First-principles data

rocksalt ScS [Fm-3m, #225], at 2 GPa
functional: r²SCAN
bulk resistivity at room temperature: 33.1 μΩ cm
lab value: ScS (Fm-3m) at ambient pressure: resistivity 20 μΩ cm (300 K)

AgZn2 [I4/mcm, #140]
functional: GGA-PBE
N(E) within ~0.2 eV of EF: 0.302 states/eV per atom